Simulation summary

Within MACE-MPA-0 (machine-learned potential), Ti2LiO4 spinel (-0.75% (001) biaxial strain) is found to have a V/N of 10.7 Å^3/atom. When unstrained Ti2LiO4 (Fd-3m) is measured, the volume is 10.55 Å³/atom (diffraction).

Within PBEsol, a sheet of TlGaSSe is found to have a calculated direct band gap of 1.478 eV.

Within PBE0@PBE, a sheet of AuI is found to have a calculated direct band gap of 3.920 eV.

ordered Sn0.2Ge0.1Si0.7 (#8) ((010) biaxial strain, ε∥ = +2%, ε⊥ = 0) was studied in PBE (remark: doubtful: the gap is so narrow that the bands may be inverted), where its hole conductivity effective mass (directional harmonic mean) equals 0.134 m₀.

α-MnS (#225) was studied in PBE (remark: not the ground state), where its C12 equals 24.60 GPa, its C44 equals 38.44 GPa, its maximum site-projected spin moment equals 4.000 μB, its VRH Poisson's ratio equals 0.198, its longitudinal wave velocity of the polycrystalline aggregate equals 4.911 km/s and its vt (polycrystal) equals 3.014 km/s. Experiment gives it a C12 of 74 GPa (NaCl structure), a C44 of 52 GPa (NaCl structure) and an ordered moment of 5 μB (α, for Mn, low temperature, neutron diffraction).

CdLi3 (#225) was studied in PBEsol, where its density equals 3.105 g/cm3, its avg. NN distance rNN equals 2.850 Å, its cell length a equals 6.581 Å and its ⟨dNN⟩ (Cd site, 8-fold coordination) equals 2.850 Å.

Within r2SCAN, ordered CdSe0.5Te0.5 (#8) is found to have a density of states N(E) averaged over approximately EF ± 0.4 eV of 0.181 states/eV per atom.

Within PET-OMAD-S (machine-learned potential), ZnHg3Cd2Te6 (#156) (P3m1 configuration, 40% heteroatomic pairs) is found to have a V/N of 33.4 Å^3/atom.

Within TPSS, NbTa2Si6 (#21) ((001) biaxial strain, ε∥ = +3%, ε⊥ = 0) is found to have a density of states N(E) averaged over approximately EF ± 0.2 eV of 0.349 states/eV per atom.

Within HSE06@PBE, GeSi2N4 (#9) (-1% [001] uniaxial strain) is found to have a calculated Eg of 4.96 eV.

TiY3O6 (#189) was studied in SCAN, where its net spin moment equals 0.08 μB/atom.

AgPO3 (#227) was studied in PBE, where its V/N equals 10.0 Å^3/atom. In experiments on AgPO3 (P21/c), the volume is 13.24 Å³/atom (293 K, diffraction).